{"compound": "RaRuCl6", "space_group": "R-3m", "method": "r2SCAN+rVV10", "volume [Å³ per atom]": 25.8}
{"compound": "Na2BaPb", "space_group": "F-43m", "method": "BEEF-vdW", "net moment [μB per atom]": 0.00}
{"compound": "Zn2Si2O3(PO4)2", "space_group": "C2", "method": "r2SCAN, of the electrons alone, at long wavelengths", "refractive index": 1.536, "birefringence": 0.014}
{"compound": "KBH4", "space_group": "R3m", "method": "r2SCAN", "calculated band gap [eV]": 6.61}
{"compound": "NaGaOSe", "space_group": "P63/m", "method": "G0W0 with the Wannier-Mott model (from r2SCAN)", "energy of the lowest direct exciton by G0W0 and the Bethe-Salpeter equation [eV]": 4.38}
{"compound": "NaAu3S2", "space_group": "Cccm", "method": "r2SCAN+rVV10", "calculated band gap [eV]": 2.30}
{"compound": "BaHgS2", "space_group": "Pmc21", "method": "r2SCAN", "volume [Å³ per atom]": 28.4, "observed": "volume = 27.86 Å³/atom (296 K, diffraction)"}
{"compound": "Th2PoTe", "space_group": "P4/mmm", "method": "isotropic Eliashberg theory in PBEsol", "superconducting temperature by isotropic Eliashberg theory [K]": 0.0}
{"compound": "cubic Rb2SnI6", "method": "r2SCAN+rVV10", "calculated Kane energy of the transition across the least direct gap [eV]": 0.00}
{"compound": "Na2SiAs2", "space_group": "Ibam", "method": "r2SCAN+rVV10", "density [g/cm³]": 3.17, "energy above competing phases [meV/atom]": -21, "cohesive energy [eV/atom]": 3.11}
{"compound": "CsNaPb2Te3", "space_group": "R3m", "method": "r2SCAN", "energy of formation [eV per atom]": -0.76}
{"compound": "ordered Na0.5Li0.5SiC2", "space_group": "P3m1", "method": "r2SCAN+rVV10", "density [g/cm³]": 1.70, "energy above competing phases [meV/atom]": 509, "cohesive energy [eV/atom]": 5.08}